Formula & Symmetry & System & Theory & Remark & Result & measured \\
\hline
Pb2TiMoO6 & I4/m & - & DFT-r2SCAN & - & formation enthalpy -2.1 eV/atom & - \\
Ge$_{2}$VBiS$_{5}$ & P3m1 & - & rVV10 & - & highest spin magnetic moment among all atomic sites 1.820 μ_B & - \\
antimony selenide & Pnma & ε_[010] = +2%, uniaxial & DFT (LDA) & - & computed band-gap energy 0.6 eV & unstrained Sb2Se3 (orthorhombic, Pnma): band gap = 1.2 eV (0 K, approximate) \\
NbZrSi2O8 & Amm2 & at 1.5 GPa & DFT-PBEsol & doubtful & average DOS within approximately ±0.4 eV of the Fermi level 0.319 states/eV per atom & - \\
PbZrO$_{2}$Se & P4/mmm & constrained to the BaZrO$_{2}$Se lattice & DFT-HSE06 & - & computed smallest valence-to-conduction band gap at the same k-point 1.926 eV & - \\
HfTiSSe$_{3}$ & - & two-dimensional (2D) nanosheet & DFT-PBE & - & work function Φ 5.4 eV & - \\
VCoSi & F-43m & - & AM05 & - & lowest q = 0 optical phonon frequency ν$_{opt}$ (minus sign if imaginary) 313.3 cm⁻¹ & - \\
chromium nitride & Fm$\bar{3}$m & constrained to the NbN lattice & DFT-PBEsol & - & total magnetic moment per atom 1.4 μB/atom & - \\
Sn4S3Se4Te & P3m1 & -1.5% uniaxial strain along [0001] & r2SCAN+D3(BJ) & - & average DOS within approximately ±0.4 eV of the Fermi level 0.109 states/eV per atom; strain energy per atom 0.619 meV/atom; uniaxial tensile stress (negative in compression) -0.461 GPa & - \\
TiNbO$_{4}$ & I$\bar{4}$m2 & ε_[110] = -1.6%, uniaxial & TPSS & - & computed band-gap energy 0.0 eV & - \\
scandium niobate & P$\bar{4}$m2 & - & DFT-r2SCAN & - & lattice constant a 3.492 Å; c-axis lattice parameter 5.197 Å; mass density 5.290 g/cm3; mean distance to the closest neighbouring atom 2.006 Å & - \\
CdI2-type magnesium bromide & P$\bar{3}$m1 & ε$_{biax}$ = -1% in the (0001) plane & PBE+D3(BJ) & - & strain perpendicular to the (0001) plane 0.587 % & - \\
cobalt disulfide & Pa$\bar{3}$ & - & AM05 & - & average DOS within approximately ±0.4 eV of the Fermi level 0.748 states/eV per atom; highest spin magnetic moment among all atomic sites 0.000 μ_B & ordered moment = 0.85 μB (for Co, neutron diffraction) \\
Sn5SSe2Te2 & Imm2 & on the lattice of Ge5SSe2Te2 & DFT-PBEsol & - & computed band-gap energy 0.0 eV & - \\
Zn4InScO7 & P63/mmc & +3% biaxial strain in the (0001) plane & DFT-PBE & - & volume per atom 13 Å³/atom & - \\
AuInI$_{4}$ & C2/m & at p = 2 GPa & BLYP+D3 & - & volume per atom 35 Å³/atom & - \\
Co$_{5}$AgNi$_{4}$ & P3m1 & - & DFT-PBE & doubtful: it includes the strain energy of another functional's geometry & formation enthalpy 0.1 eV/atom & - \\
CdI2-type FeBr2 & P-3m1 & on the lattice of CoBr2 & rev-vdW-DF2 & - & total magnetic moment per atom 1.3 μB/atom & unstrained FeBr2 (P-3m1): saturation moment per atom = 1.416 μB (in a saturating field, 4.2 K, magnetization above the metamagnetic transition at 3.15 T) \\
TaMo$_{3}$S$_{8}$ & Imm2 & - & DFT (LDA) & - & average DOS within approximately ±0.4 eV of the Fermi level 0.274 states/eV per atom & - \\
Mn$_{3}$Fe$_{3}$Ga$_{2}$ & Amm2 & ε$_{biax}$ = -1.5% in the (010) plane & DFT-PBEsol & - & volume per atom 12 Å³/atom & - \\
ordered Sn$_{0.5}$Ge$_{0.25}$Si$_{0.25}$ & Pmm2 & - & PBE+D3(BJ) & - & volume per atom 28 Å³/atom & - \\
ordered W$_{0.5}$Mo$_{0.5}$Se$_{2}$ & - & two-dimensional (2D) nanosheet, both in-plane lattice constants changed by +3% & WC & - & strain energy per atom 23.20 meV/atom; mean in-plane stress (σ$_{xx}$ + σ$_{yy}$)/2 (negative in compression) 3.909 N/m & - \\
trigonal Se & P3221 & -1.6% biaxial strain in the (0001) plane & r2SCAN+D3(BJ) & - & computed smallest valence-to-conduction band gap at the same k-point 0.537 eV & unstrained Se (P3221): smallest direct gap = 1.95 eV (at an unstated temperature) \\
B2 LaMg & Pm-3m & +1% biaxial strain in the (110) plane, other dimensions held & DFT-PBE & without LO-TO splitting & highest-frequency Γ mode without LO–TO splitting 192 cm⁻¹ & - \\